{"formula": "ZnCdSeTe", "sg": "P3m1", "case": "Bi-for-Te substitution (site 3 of 3), substituted fraction x = 1/9", "xc": "LDA", "remark": "doubtful: the moment doesn't fit the electron count, so bands are partly filled on this k-mesh", "total spin magnetic moment of the cell [Bohr magnetons]": 0.537, "largest local magnetic moment (spin contribution) [Bohr magnetons]": 0.142}
{"formula": "NiPtSi", "sg": "F-43m", "xc": "PET-OMat-S (machine-learned potential)", "min. optical phonon freq. at Γ (imag. as negative) [1/cm]": 196.9}
{"formula": "R8 Si", "sg": "R-3", "xc": "optB88-vdW", "computed HOMO-LUMO gap [eV]": 0.000}
{"formula": "tetragonal TlInTe2", "sg": "I4/mcm", "xc": "PBEsol", "V/N [Å³/atom]": 31.5, "measured": "volume = 32.28 Å³/atom (diffraction)"}